DFT results

We ran vdW-DF on TiIr5 (Cmmm) and found that its average DOS within approximately ±0.4 eV of the Fermi level is 0.832 states/eV per atom.
When Ag4PtAu (P-3m1) (superlattice, 1/1 stacking) is calculated with hybrid DFT (HSE06), the average DOS within approximately ±0.4 eV of the Fermi level is 0.250 states/eV per atom.
We ran DFT-PBEsol on BaSrNi6 (R-3m) (superlattice, 1/1 stacking) (remark: doubtful) and found that its average DOS within approximately ±0.4 eV of the Fermi level is 1.281 states/eV per atom.
When CoPdMn2 (R-3m) is calculated with DFT-PBEsol, the average DOS within approximately ±0.4 eV of the Fermi level is 1.224 states/eV per atom, the degree of spin polarisation around E_F is 18.53 %, the largest normal-mode wavenumber at the simulation cell's Brillouin-zone center is 273.2 cm^-1 and the maximum spin magnetic moment on a single atom is 2.984 μB.
When NiAgIn4 (P4/mbm) (superlattice, 2/2 stacking) is calculated with vdW-DF3-opt1, the average DOS within approximately ±0.4 eV of the Fermi level is 0.429 states/eV per atom.
We ran DFT-PBEsol on Mo4Ir2PtAg (Pmm2) and found that its average DOS within approximately ±0.4 eV of the Fermi level is 0.597 states/eV per atom.
When TiSe (P-6m2) is calculated with HSE12s, the average DOS within approximately ±0.4 eV of the Fermi level is 0.180 states/eV per atom.
We ran rMS-RPBEl on WV2Re2Al (Imm2) (superlattice, 1/1 stacking) and found that its average DOS within approximately ±0.4 eV of the Fermi level is 0.604 states/eV per atom.
When MoWIrCo (P4/mmm) (superlattice, 1/1 stacking) is calculated with r²SCAN+rVV10, the average DOS within approximately ±0.4 eV of the Fermi level is 0.587 states/eV per atom.
We ran DFT (r2SCAN) on Co2FeAl (Fm-3m) and found that its average DOS within approximately ±0.4 eV of the Fermi level is 0.373 states/eV per atom, its degree of spin polarisation around E_F is 0.61 %, its maximum spin magnetic moment on a single atom is 2.949 μB and its orbital moment of the most magnetic element is 0.037 μB. As measured, CoFe0.5Al0.5 (Pm-3m) has an ordered moment of 2.68 μB (film, 10 nm, for Fe, 300 K, XMCD sum rules).
We ran DFT-PBEsol on Fe6ScAlN (P4/mmm) (superlattice, 2/2 stacking) and found that its average DOS within approximately ±0.4 eV of the Fermi level is 0.917 states/eV per atom, its degree of spin polarisation around E_F is -39.18 % and its maximum spin magnetic moment on a single atom is 2.308 μB.
When AuSn4Sb (R-3m) is calculated with r²SCAN+D3(BJ)-ATM, the average DOS within approximately ±0.4 eV of the Fermi level is 0.428 states/eV per atom.
We ran DFT-PBEsol on ZnAsP (R3m) and found that its average DOS within approximately ±0.4 eV of the Fermi level is 0.319 states/eV per atom.
We ran DFT-PBEsol on MoWIr2Co4 (Cm) (superlattice, 2/2 stacking) and found that its average DOS within approximately ±0.4 eV of the Fermi level is 0.830 states/eV per atom, its degree of spin polarisation around E_F is 0.94 % and its maximum spin magnetic moment on a single atom is 0.544 μB.
We ran hybrid DFT (HSE06) on VZnAlGa (I-4m2) (superlattice, 1/1 stacking) and found that its average DOS within approximately ±0.4 eV of the Fermi level is 0.353 states/eV per atom.
When CrMoP2 (P-6m2) (superlattice, 2/2 stacking) is calculated with DFT-PBEsol, the average DOS within approximately ±0.4 eV of the Fermi level is 0.542 states/eV per atom.
When NiAs-type AlP (P63/mmc) is calculated with OFR2, the average DOS within approximately ±0.4 eV of the Fermi level is 0.187 states/eV per atom.
We ran HSE12 on Ga3AsSb2 (F222) and found that its average DOS within approximately ±0.4 eV of the Fermi level is 0.313 states/eV per atom.
We ran DFT (LDA) on KRbInCuCl6 (R-3m) (2 + 2 superlattice) and found that its average DOS within approximately ±0.4 eV of the Fermi level is 0.248 states/eV per atom.
We ran DFT-PBEsol on LaSc3As2P2 (Cmm2) (superlattice, 2/2 stacking) (remark: doubtful: differences from other cells or methods may come from unequal k-meshes, smearings or other settings) and found that its average DOS within approximately ±0.4 eV of the Fermi level is 0.163 states/eV per atom.
When Zr3Ti3Sn2 (P-6m2) (superlattice, 1/1 stacking) is calculated with BEEF-vdW, the average DOS within approximately ±0.4 eV of the Fermi level is 1.201 states/eV per atom.
When YNi4In (F-43m) is calculated with SCAN, the average DOS within approximately ±0.4 eV of the Fermi level is 0.746 states/eV per atom.
We ran DFT-PBEsol on inverse Heusler Fe2CoSi (F-43m) and found that its average DOS within approximately ±0.4 eV of the Fermi level is 0.588 states/eV per atom, its degree of spin polarisation around E_F is 4.04 % and its maximum spin magnetic moment on a single atom is 2.580 μB.
When SrCuP (P-6m2) is calculated with DFT-PBEsol, the average DOS within approximately ±0.4 eV of the Fermi level is 0.267 states/eV per atom, the Hill shear modulus is 48.94 GPa, the Young's modulus (Voigt–Reuss–Hill average) is 120.5 GPa, the C11 is 165.6 GPa, the C12 is 48.65 GPa and the C13 is 34.52 GPa.
We ran optB86b-vdW on HfSnTe4 (P3m1) (superlattice, 1/1 stacking) and found that its average DOS within approximately ±0.4 eV of the Fermi level is 0.406 states/eV per atom.
We ran DFT (LDA) on Co2CuSn (Amm2) and found that its average DOS within approximately ±0.4 eV of the Fermi level is 1.239 states/eV per atom, its degree of spin polarisation around E_F is -29.35 % and its maximum spin magnetic moment on a single atom is 0.839 μB.
When InAg3Sb (Pmmn) is calculated with DFT-PBEsol, the average DOS within approximately ±0.4 eV of the Fermi level is 0.314 states/eV per atom.
When Nb6TlIn (Pm-3) (superlattice, 1/1 stacking) is calculated with hybrid DFT (HSE06), the average DOS within approximately ±0.4 eV of the Fermi level is 0.983 states/eV per atom.
We ran AM05 on MoFePt2 (P4/mmm) and found that its average DOS within approximately ±0.4 eV of the Fermi level is 0.741 states/eV per atom, its degree of spin polarisation around E_F is -26.34 % and its maximum spin magnetic moment on a single atom is 2.902 μB.
When Nb2Ir2SiGe (P-6m2) is calculated with hybrid DFT (HSE06), the average DOS within approximately ±0.4 eV of the Fermi level is 0.212 states/eV per atom.
We ran WC on CuO (P42/mmc) and found that its average DOS within approximately ±0.4 eV of the Fermi level is 0.556 states/eV per atom, its C11 is 230.7 GPa, its C12 is 91.41 GPa, its C13 is 149.7 GPa and its C33 is 381.1 GPa.
We ran mTASK on NbIr3 (P63/mmc) and found that its average DOS within approximately ±0.4 eV of the Fermi level is 0.364 states/eV per atom.